Within PBEsol, NaBe2Zn2P3 (C2/m) (R-3m order with 67% unlike pairs) is found to have a volume of 16.3 Å^3/atom.
Ir4Sb4TeS3 (R3) was studied in MACE-MPA-0+D3(BJ) (machine-learned potential), where its volume equals 19.4 Å^3/atom.
Within OFR2, NpS (Fm-3m, #225) is found to have a volume of 20.7 Å^3/atom.
Ga4N2AsSb (Pmm2, #25) was studied in LDA, where its volume equals 17.7 Å^3/atom.
Experiment gives C10H6Cl2N2S2 (P-1) at ambient pressure a volume of 12.72 Å³/atom (153 K, diffraction). Within PET-OMAD-S+D3(BJ) (machine-learned potential), C10H6Cl2N2S2 (P-1, #2) (at p = 3 GPa) is found to have a volume of 10.2 Å^3/atom.
As measured, Al2Si4O11 (P-1) has a volume of 13.02 Å³/atom (diffraction). dehydroxylated pyrophyllite (Al2Si4O11) (P-1) was studied in SevenNet-l3i5+D3(BJ) (machine-learned potential), where its volume equals 13.1 Å^3/atom.
CdHgZn2S4 (I-42m) (+2% uniaxial strain along [001]) was studied in PBEsol, where its volume equals 22.0 Å^3/atom.
CoRh5 (P-3m1, #164) was studied in MACE-MPA-0 (machine-learned potential), where its volume equals 13.8 Å^3/atom.